First-principles data

CsK3Cd2Hg2Sb4 [P2/m], 2 + 2 superlattice | DFT (PBE) | E_f: -0.38 eV/atom
PtIrCo [P3m1, trigonal] | DFT-LDA (remark: not the ground state) | magnetic moment: 0.52 μB/atom
ScBiSe2Te, ultrathin sheet, 2L, θ = 180°, Te atop Bi | PBE+D3(BJ) (remark: doubtful: the gap is so narrow that the bands may be crossed or inverted) | calculated minimum direct band gap: 0.034 eV
NiFe [P-6m2, hexagonal] | WC | DOS within ~0.4 eV of EF: 0.976 states/eV per atom | spin polarization near the Fermi level: -39.93 % | maximum local spin moment: 2.424 Bohr magnetons [experiment: Fe0.5Ni0.5 (alloy, Fm-3m): ordered moment 2.6 μB (for Fe, neutron diffraction and magnetometry)]
InBiPBr, ultrathin sheet, bilayer, parallel stacking, Bi over Br | PBE+D3(BJ) | lattice constant a: 3.990 Å | mean nearest-neighbour (NN) spacing: 2.831 Å | z_max − z_min of the atomic positions: 13.75 Å | centre-to-centre interlayer spacing: 8.688 Å
Al2SbAs [P-4m2, tetragonal], superlattice with 3/3 periodicity | DFT (PBEsol) | Voigt–Reuss–Hill shear modulus: 32.88 GPa | isotropic Young's modulus in the Voigt–Reuss–Hill (VRH) scheme: 83.79 GPa
Mg3SbAs [P2/m, monoclinic], superlattice with 1/1 periodicity | DFT (PBEsol) | reciprocal of the direction-averaged inverse hole effective mass: 0.147 m0
Bi2Se2Te, sheet | PBE0@PBE | electron affinity: 4.25 eV
WMoSe2S2 [P-6m2, hexagonal], superlattice with 2/2 periodicity | rVV10 | average volume per atom: 19.9 Å³ per atom
MoTe2, sheet, two layers, turned 180°, Te over a hollow | rev-vdW-DF2 | IP: 5.14 eV
WSSe, sheet, two layers, turned 180°, S over Se | WC | calculated minimum direct band gap: 1.169 eV
TaWSe2S2 [P-6m2, hexagonal], superlattice with 2/2 periodicity | r2SCAN+rVV10 | E_f: -0.94 eV/atom
WTe2, ultrathin sheet, bilayer, 0° twist, Te atop Te | DFT (PBEsol) | calculated band gap: 1.10 eV
La2SbF2Br [P4mm] | DFT (PBE) | Voigt–Reuss–Hill shear modulus: 19.07 GPa | isotropic Young's modulus in the Voigt–Reuss–Hill (VRH) scheme: 51.41 GPa | elastic tensor component C11: 92.81 GPa | elastic tensor component C12: 34.75 GPa | elastic tensor component C13: 44.26 GPa | elastic tensor component C33: 76.20 GPa
CdSiSeTe2, ultrathin sheet | DFT (PBE) (remark: doubtful) | DOS within ~0.2 eV of EF: 0.373 states/eV per atom
MgCdGe2As4 [I-4, tetragonal], superlattice with 1/1 periodicity | DFT (r2SCAN) | E_f: -0.26 eV/atom
SnPbS2 [Pmn2_1, orthorhombic], superlattice with 2/2 periodicity | rev-vdW-DF2 | average volume per atom: 25.6 Å³ per atom
Cd4Zn2Se3S3 [Pm], 1 + 1 superlattice | rSCAN (remark: doubtful: it includes the strain energy of another functional's geometry) | E_f: -0.78 eV/atom
Li2BSb [Fm-3m, cubic] | DFT (PBE) (remark: doubtful) | DOS within ~0.4 eV of EF: 0.230 states/eV per atom
HfTiTa2N4 [Pmm2, orthorhombic], superlattice with 1/1 periodicity | DFT (r2SCAN) | DOS within ~0.4 eV of EF: 0.402 states/eV per atom
MoGeSi [I4mm, tetragonal] | DFT (PBEsol) | DOS within ~0.4 eV of EF: 0.170 states/eV per atom
Pb2HfTiN4 [Pmc21], 2 + 2 superlattice | DFT (PBE) | reciprocal of the direction-averaged inverse hole effective mass: 0.606 m0
MoSe2, ultrathin sheet, two stacked monolayers, same orientation, selenium over hollow sites | HSE06@PBE (remark: doubtful) | IP: 5.25 eV
PdPb4 [Ccce, orthorhombic] | DFT (PBEsol) | calculated band gap: 0.00 eV
NbS2, ultrathin sheet, bilayer, 180° twist, S on top of S | rev-vdW-DF2 | work function Φ: 6.29 eV
BiSbSeTe2, ultrathin sheet, 2L, θ = 180°, Te atop Se | PBE+D3(BJ) | interlayer binding energy Eb of the two sheets: 0.414 J/m^2
LaBiTe2F2 [P3m1, trigonal], superlattice with 2/2 periodicity | DFT (PBEsol) | E_f: -1.79 eV/atom
SnPb3Te4 [R3m, rhombohedral] | DFT (PBEsol) | E_f: -0.35 eV/atom
BaSrTaSnO6 [P4/mmm], 2 + 2 superlattice | MACE-MPA-0 (machine-learned potential) | elastic tensor component C44: 59.23 GPa | Poisson's ratio (Voigt–Reuss–Hill average): 0.213 | longitudinal wave speed cL in a polycrystal: 5.127 km s⁻¹ | vt (polycrystal): 3.096 km s⁻¹ | θD from elastic constants: 417.5 K
ZrC [P63/mmc] | PW91 | DOS within ~0.4 eV of EF: 0.179 states/eV per atom
ZrTiO4 [P2_12_12, orthorhombic] | revPBE | calculated band gap: 2.83 eV [experiment: ZrTiO4 (alloy, Pbcn): band gap 3.65 eV (diffuse reflectance at room temperature)]
ScInGaN3 [Cm, monoclinic] | DFT (PBEsol) (remark: doubtful: it includes the strain energy of another functional's geometry) | E_f: -0.78 eV/atom